Computed values

r²SCAN predicts that LuVB4 [P6/mmm] has a heat of formation of -0.77 eV per atom.
HSE06 gives Ba3Ho4O9 [R3] an average volume per atom of 16.7 Å³ per atom. In experiments on it, the volume is 16.86 Å³/atom (diffraction).